DFT results

formula	space group	case	functional	remark	result	measured
GeSnS2Se2	-	sheet, +2.4% uniaxial strain along a shortest lattice vector, other dimensions held	PBEsol	-	ionization potential 6.10 eV	-
Mg3 O4 Zn1	#221	+1.5% shear, axes [001] and [110]	PBE	-	calculated E_g^dir 2.989 eV	-
Co2 Ge1 Si1	#4	-	revPBE	-	N(E) within ~0.4 eV of E_F 0.442 states/eV per atom	-
PbHfO3	P4mm	-	SevenNet-l3i5 (machine-learned potential)	-	relative energy E_rel (reference: Pm-3m structure) -22.15 meV/atom	-
Hf3 O8 Zr1	#115	-	GLLB-SC	-	calculated E_g^dir 7.595 eV	-
WMoSe2Te2	P3m1	+2.25% biaxial strain in the (0001) plane	PBE+D3(BJ)	-	directionally averaged hole effective mass (harmonic mean) 0.869 m_e; ΔE vs. the undeformed cell 12.28 meV/atom; average in-plane stress (σ_xx + σ_yy)/2 (tensile > 0) 3.934 GPa	-
O2 Sn1 Zn1	#99	-	LDA	-	calculated E_g^dir 1.820 eV	-
WC-type NbN	#187	fixed WN cell	PBE	-	lowest zone-center optical phonon frequency (negative if imaginary) 545.3 cm-1	-
Ga1 Ge2 Sb1 Te5	#156	under 4 GPa pressure	rSCAN	-	N(E) within ~0.2 eV of E_F 0.242 states/eV per atom	-
half-Heusler ScPtSb	-	-	PBE	-	lattice constant a 6.391 Å; ρ_calc 9.204 g/cm3; mean nearest-neighbour distance 2.768 Å	a = 6.312 Å (powder)
B1 MgSe	-	-	HSE06@PBE	-	calculated energy gap 2.67 eV	MgSe (zinc blende, F-43m): band gap 4.05 eV (300 K)
Co1 Cu1 Pd1	#164	ε_biax = +1.5% in the (0001) plane, all other strains zero	PBEsol	-	magnetic moment per atom 0.67 μB per atom	-
Ge1 Sb2 Te4	-	isolated sheet, +2% equibiaxial in-plane strain	CHGNet 0.3.0 (machine-learned potential)	-	ΔE vs. the undeformed cell 1.780 meV/atom; average in-plane stress (tensile positive) 0.550 N/m	-
Li1 S3 Se1 Te1 Y3	#174	-	rSCAN	-	calculated E_g^dir 1.917 eV	-
tetragonal WO3	#130	-	PBE	-	volume per atom 14.1 Å3/atom	volume 13.74 Å³/atom (diffraction)
Cr1 Mo3 N4	#12	under uniaxial strain of +1.5% in the [0001] direction, other dimensions fixed	HSE06	-	magnetic moment per atom 0.00 μB per atom	-
NiTi2	Fm-3m	-	PBEsol	without LO-TO splitting	highest phonon wavenumber at q = 0 (without LO–TO splitting) 260 cm-1	-
MgCdZn2O4	P1	P1 order with 47% unlike pairs	PBE	-	volume per atom 13.4 Å3/atom	-
Mo2 S7 Te1 W2	#156	(0001) biaxial strain, ε = +0.75%	PBE+D3(BJ)	doubtful: the gap is so narrow that the bands may be inverted	effective mass of electrons 0.52 m_e	-
Br3 Cs1 Tl1	#225	-	LDA	doubtful: the gap is so narrow that the bands may be inverted	effective mass of electrons 0.22 m_e	-
C1 Hf1 N1 Zr1	#10	P2/m ordering, 67% unlike pairs	PBEsol	-	lattice constant a 5.611 Å; b-axis length 3.243 Å; unit-cell edge length c 10.76 Å; ρ_calc 10.19 g/cm3; mean nearest-neighbour distance 2.288 Å	-
Ge1 Hf1 Si3 Ti1	#5	(001) biaxial strain, ε = +2.4%	PBE	-	first-shell Ge bond distance (max.) 3.355 Å; strain along the (001) plane normal -0.840 %	-
As2 Ge1 Mg1	#33	-	r²SCAN	-	E_f -0.36 eV atom⁻¹	-
Ca1 H4 Rb2	#139	-	PET-MAD-S 1.6 (machine-learned potential)	without LO-TO splitting	highest phonon wavenumber at q = 0 (without LO–TO splitting) 1169 cm-1	-